First-principles data

With PET-OMAD-S (machine-learned potential), we obtain for hexagonal tungsten monosulfide (No. 187) a mean atomic volume of 14.1 Å^3/atom.
Calculations on BaCN2 (R-3m) with DFT (PBEsol) yield a mean atomic volume of 20.1 Å^3/atom.
With DFT (PBEsol), we obtain for MgZn3Se2Te2 (P3m1) (-1.2% biaxial strain in the (0001) plane) a mean atomic volume of 25.8 Å^3/atom.
With SCAN+rVV10, we obtain for rhombohedral ZnSb2Te (No. 160) a mean atomic volume of 30.6 Å^3/atom.
With OFR2, we obtain for Nb2Ru (I4/mcm) a mean atomic volume of 17.0 Å^3/atom.
Calculations on monoclinic Sr2H4SeS3 (No. 8) with HSE06+D3(BJ) yield a mean atomic volume of 21.4 Å^3/atom.
Calculations on tetragonal Si3GeSn2 (No. 119) (+3% (001) biaxial strain) with DFT (PBEsol) yield a mean atomic volume of 25.8 Å^3/atom.
Calculations on orthorhombic Ba8Sb3As (No. 38) with GAM yield a mean atomic volume of 45.5 Å^3/atom.
With PET-OMAD-S (machine-learned potential), we obtain for tetragonal Al2PN (No. 123) a mean atomic volume of 12.5 Å^3/atom.
In the lab, GeP (C2/m) shows a volume of 20.75 Å³/atom (90 K, diffraction). Calculations on tetragonal germanium phosphide (No. 107) with HISS yield a mean atomic volume of 17.4 Å^3/atom.
Experiment gives unstrained As2Se3 (P21/c) a volume of 25.93 Å³/atom (diffraction). With SevenNet-l3i5+D3(BJ) (machine-learned potential), we obtain for trigonal arsenic selenide (No. 164) (+1.6% (0001) biaxial strain) a mean atomic volume of 23.5 Å^3/atom.
In experiments on unstrained Y6WO12 (R-3), the volume is 13.45 Å³/atom (diffraction). Calculations on Y6WO12 (R-3) (-2.4% uniaxial strain along [0001]) with DFT (PBEsol) yield a mean atomic volume of 13.1 Å^3/atom.
Calculations on tetragonal perovskite strontium hafnate (+2% (001) biaxial strain) with rMS-RPBEl yield a mean atomic volume of 14.4 Å^3/atom.
Calculations on LiZrRhSn (F-43m) with MS2 yield a mean atomic volume of 16.5 Å^3/atom.
With r2SCAN meta-GGA, we obtain for orthorhombic SrCaMgAsBi (No. 36) a mean atomic volume of 30.5 Å^3/atom.
Calculations on elpasolite cesium sodium yttrium fluoride (No. 225) with WC yield a mean atomic volume of 18.3 Å^3/atom.
With optB88-vdW, we obtain for monoclinic HfLuGe4 (No. 6) a mean atomic volume of 19.6 Å^3/atom.
With HSE06 hybrid DFT, we obtain for In2Al2SbAs3 (P-4m2) (+1.5% uniaxial strain along [001]) a mean atomic volume of 27.1 Å^3/atom.
With PET-MAD-S 1.6+D3(BJ) (machine-learned potential), we obtain for Hg3ZnTe4 (Pm) (-3.6% uniaxial strain along [100]) a mean atomic volume of 32.5 Å^3/atom.
Calculations on monoclinic ZrSrAs2O8 (No. 12) (at a pressure of 4 GPa) with DFT (PBEsol) yield a mean atomic volume of 13.8 Å^3/atom.
With DFT (PBEsol), we obtain for tetragonal Ag2CaBaTe2F2 (No. 99) a mean atomic volume of 22.0 Å^3/atom.
With HSE06 hybrid DFT, we obtain for tetragonal Cd2Au4YLa5 (No. 107) a mean atomic volume of 27.6 Å^3/atom.
Calculations on GaAl4P4Bi (R3m) with GFN1-xTB (tight binding) yield a mean atomic volume of 24.3 Å^3/atom.
Calculations on V2Al3 (C2/m) (+1% uniaxial strain along [001]) with DFT (PBEsol) yield a mean atomic volume of 14.3 Å^3/atom.
Calculations on monoclinic Nb4S7Se (No. 8) with HSE06+D3(BJ) yield a mean atomic volume of 18.6 Å^3/atom.
Calculations on In2AlGaP2Sb2 (Cm) (-2.4% biaxial strain in the (010) plane) with DFT (PBEsol) yield a mean atomic volume of 26.0 Å^3/atom.
With HISS, we obtain for hexagonal Ni6GeSi2 (No. 189) (remark: doubtful: it relaxed to a cell whose proportions differ from the given one's by over 8%) a mean atomic volume of 11.0 Å^3/atom.
In the lab, unstrained YRbS2 (R-3m) shows a volume of 26.95 Å³/atom (302 K, diffraction). With DFT (PBEsol), we obtain for hexagonal YRbS2 (No. 194) (+2.25% (10-10) biaxial strain) a mean atomic volume of 27.2 Å^3/atom.
As measured, MoB2 (P6/mmm) at ambient pressure has a volume of 8.36 Å³/atom (diffraction). Calculations on beta-molybdenum diboride (at a pressure of 10 GPa) with r2SCAN meta-GGA yield a mean atomic volume of 8.8 Å^3/atom.
Calculations on trigonal Ba3S2Se (No. 164) with PET-OMAD-S (machine-learned potential) yield a mean atomic volume of 33.0 Å^3/atom.
With r²SCAN+SOC, we obtain for orthorhombic AlAuCaSr (No. 38) a mean atomic volume of 29.1 Å^3/atom.
As measured, VPt (P4/mmm) has a volume of 14.08 Å³/atom (diffraction). Calculations on B19 VPt (Pmma) with TM yield a mean atomic volume of 13.9 Å^3/atom.